According to DFT (PBEsol), a substitutional As impurity at the O site (AsO) (next to 1 Nb and 2 W) in orthorhombic Nb<sub>2</sub>WMoO<sub>8</sub> (space group Pmmm) (12.5% As doping) has a density of states within about 0.4 eV of the Fermi level of 0.504 states/eV per atom.
According to rSCAN, Zn4Hg5S3Te6 (space group P1) (remark: doubtful: it includes the strain energy of another functional's geometry) has an energy of formation of -0.36 eV per atom.
According to PBE+D3(BJ), a two-dimensional structure of monoclinic TiVSnS<sub>6</sub> (space group Cm) (2-layer slab) has a net moment of 0.10 μB per atom.
At the DFT (PBE) level, rhombohedral Co<sub>3</sub>Sn<sub>2</sub>S<sub>2</sub> (space group R-3m) shows a largest spin moment on one atom of 0.361 μB. Experiment gives it an ordered moment of 0.3 μB (rhombohedral shandite, for Co, earlier transport measurements as cited).
According to DFT (LDA), a two-dimensional structure of alpha-GeSe (thickness 1 layer) has an energy of formation of -0.13 eV per atom.
At the HSE06@PBE level, a substitutional Se impurity at the Te site (SeTe) (next to 3 W) in hexagonal WMoTe<sub>4</sub> (space group P-6m2) (1 out of 16) shows a calculated widest gap near the Fermi level of 1.139 eV and a calculated gap between filled and empty levels of 1.139 eV.
At the DFT (PBEsol) level, the (001) surface of BaTeO3 (space group P21/m) (20.3 Å film) shows an electron affinity of 2.67 eV.
According to DFT (PBEsol), tetragonal NbZrO<sub>4</sub> (space group P-4m2) (-2.4% biaxial strain in the (001) plane) (remark: doubtful) has a density of states within about 0.4 eV of the Fermi level of 0.527 states/eV per atom.
According to DFT (PBEsol), a monoclinic ReCoSi<sub>2</sub>(001) slab (space group P2<sub>1</sub>) (4.7 Å slab) has a mean distance to the nearest neighbour of 2.354 Å, a distance between the film's outermost nuclei of 3.128 Å and a shortest distance between two atoms of 2.285 Å.
According to DFT (PBEsol), orthorhombic Na<sub>2</sub>SeO<sub>4</sub> (space group Fddd) has an energy of formation of -1.41 eV per atom. Experimentally, Na2SeO4 (Fddd) has a formation enthalpy of -254 kcal/mol (298 K).
According to DFT (r2SCAN), a neutral C monovacancy (VC) in trigonal Ge<sub>7</sub>C (space group P3m1) (32 atoms per supercell) has a density of states within about 0.4 eV of the Fermi level of 0.149 states/eV per atom.
According to DFT (PBEsol), a rhombohedral PdNi(11-20) slab (space group R-3m) (9.3 Å slab) has a work function of 4.72 eV.